Calculated properties

compound  symmetry  case  method  remark  result  observed
rhombohedral CaPdAuGa  R3m  -  N12-SX  -  density of states within about 0.2 eV of the Fermi level 0.362 states/eV per atom; mean Fermi velocity 9.452 10⁵ m/s  -
monoclinic Ge2Si3C3  Pm  -  r2SCAN+SOC  -  density of states within about 0.2 eV of the Fermi level 0.162 states/eV per atom  -
Zn3Ge  Pm-3m  -  PBEsol  -  density of states within about 0.2 eV of the Fermi level 0.357 states/eV per atom; shear modulus (Hill average) 6.56 GPa; Young's modulus (Hill average) 19.14 GPa; elastic constant C11 115.3 GPa; elastic constant C12 60.18 GPa; elastic constant C44 0.93 GPa  -
TiTaAl4  Amm2  -  MS-PBEl  -  density of states within about 0.2 eV of the Fermi level 0.410 states/eV per atom  -
tetragonal PtIr2CuAl4  P4mm  -  vdW-DF-C09  -  density of states within about 0.2 eV of the Fermi level 0.290 states/eV per atom  -
Hf3TaN3  R3m  -  PBEsol  -  density of states within about 0.2 eV of the Fermi level 0.453 states/eV per atom  -
tetragonal Ba2LiCu  P4/mmm  -  rev-vdW-DF2  -  density of states within about 0.2 eV of the Fermi level 0.943 states/eV per atom  -
PdPtSn4  P4/mmm  -  PBEsol  -  density of states within about 0.2 eV of the Fermi level 0.374 states/eV per atom; Drude plasma energy (mean over directions) 5.914 eV; Drude plasma energy (in the basal plane) 5.810 eV; Drude plasma energy (along c) 6.118 eV; resistivity times mean free path, ρλ (mean over directions) 13.62 10⁻¹⁶ Ω m²; resistivity times mean free path, ρλ (in the basal plane) 14.09 10⁻¹⁶ Ω m²  -
tetragonal YTiSe  P4/nmm  -  LDA  -  density of states within about 0.2 eV of the Fermi level 1.098 states/eV per atom; spin polarisation near the Fermi level -29.00 %; largest spin moment on one atom 0.211 μB  -
tetragonal Co2Pt2NiAl  P4mm  -  r2SCAN  -  density of states within about 0.2 eV of the Fermi level 0.675 states/eV per atom; spin polarisation near the Fermi level -31.58 %; largest spin moment on one atom 2.184 μB  -
hexagonal MoPt  P-6m2  in the MoRu lattice  HSE06  -  density of states within about 0.2 eV of the Fermi level 0.577 states/eV per atom; mean Fermi velocity 7.060 10⁵ m/s  -
rhombohedral Ge4C  R3m  ε_biax = +3% in the (0001) plane  r2SCAN+SOC  -  density of states within about 0.2 eV of the Fermi level 0.089 states/eV per atom; energy relative to the unstrained cell 19.49 meV/atom; mean in-plane stress, positive in tension 5.347 GPa  -
orthorhombic NiAu5  Cmmm  -  r2SCAN  -  density of states within about 0.2 eV of the Fermi level 0.419 states/eV per atom  -
hexagonal La2InCuSi2  P-6m2  in the La2AgCuSi2 lattice  SCAN  -  density of states within about 0.2 eV of the Fermi level 0.659 states/eV per atom  -
hexagonal YZrCu2Al2  P-6m2  in the YZrCu2Ga2 lattice  optB88-vdW  -  density of states within about 0.2 eV of the Fermi level 0.802 states/eV per atom  -
cubic DyCu4In  F-43m  -  BEEF-vdW  -  density of states within about 0.2 eV of the Fermi level 1.527 states/eV per atom; spin polarisation near the Fermi level -79.98 %  -
rhombohedral TiW4  R-3m  -  PBEsol  -  density of states within about 0.2 eV of the Fermi level 0.435 states/eV per atom; shear modulus (Hill average) 115.9 GPa; Young's modulus (Hill average) 305.1 GPa; elastic constant C11 424.1 GPa; elastic constant C12 202.5 GPa; elastic constant C13 206.9 GPa  -
cubic Mn2FeGa  -  ε_biax = -1% in the (001) plane  PBEsol+SOC  -  density of states within about 0.2 eV of the Fermi level 1.561 states/eV per atom; largest spin moment on one atom 2.402 μB; largest orbital moment on one atom, in size 0.067 μB  -
monoclinic HfTa2Nb2  C2/m  in the TiTa2Nb2 lattice  r2SCAN  -  density of states within about 0.2 eV of the Fermi level 1.343 states/eV per atom  -
tetragonal CrPb2  I4/mmm  -  LAK  not the ground state  density of states within about 0.2 eV of the Fermi level 0.538 states/eV per atom; mean Fermi velocity 7.439 10⁵ m/s; spin polarisation near the Fermi level 21.38 %; largest spin moment on one atom 4.017 μB  -
trigonal MgHg2SSe2  P3m1  -  LAK  -  density of states within about 0.2 eV of the Fermi level 0.303 states/eV per atom  -
YIrAl2  Cmcm  -  LAK  -  density of states within about 0.2 eV of the Fermi level 0.563 states/eV per atom  -
orthorhombic FeB  Cmcm  -  r2SCAN+rVV10  -  density of states within about 0.2 eV of the Fermi level 0.468 states/eV per atom; mean Fermi velocity 3.902 10⁵ m/s; spin polarisation near the Fermi level -48.64 %; largest spin moment on one atom 2.036 μB  FeB (Pnma): ordered moment 1.1 μB (for Fe, 4 K, magnetisation)
orthorhombic ZrRhPdAu  Pmmm  uniaxial [010] strain of -0.8%  r2SCAN  -  density of states within about 0.2 eV of the Fermi level 0.187 states/eV per atom; mean Fermi velocity 3.804 10⁵ m/s; energy relative to the unstrained cell 0.590 meV/atom; uniaxial stress, positive in tension -1.441 GPa  -